DFT results

Compound, Space group, System, observed, Theory, Remark, Result
anatase hafnium oxide, -, -, HfO2 (phase not stated): band gap 5.5 eV, PBE0, -, calculated energy band gap 6.89 eV
KFeS2, Pbca, (102) surface, -, DFT-r2SCAN, may be polar, surface formation energy 0.52 J/m2
trigonal barium disilicide, P3̄m1, -, -, optB86b-vdW, -, magnetic moment per atom 0.00 μB/atom
rhombohedral ordered Au₃Sn₀.₅Ge₁.₅Si₃P₆, R3m, temperature: 300, -, Boltzmann equation in the hybrid HSE06, -, "lowest directional lattice thermal conductivity at 300 K from the Boltzmann transport equation with HSE06 0.38 W/(m K); κph anisotropy ratio (max/min, 300 K, HSE06-BTE) 1.60; mean phonon Γ/ω (HSE06, 300 K) 6.1 %; relative weight of the Wigner coherence term in κ_lat at 300 K (BTE with the HSE06 hybrid functional) 43.10 %"
AgSbO3, Pn-3, -, "AgSbO3 (Fd-3m): volume 13.44 Å³/atom (298 K, diffraction)", DFT-r2SCAN, -, volume per atom 13.9 Å³ per atom
tetragonal CuFe(100) surface, P4/mmm, -, -, DFT-r2SCAN, -, work function 4.43 eV
monoclinic AlMnCaF₇(101̄) surface, P2/m, -, -, DFT-PBEsol, -, surface formation energy 0.52 J/m2
rhombohedral IrRh₂, R3̄m, -, -, DFT-PBEsol, -, bulk elastic modulus 325 GPa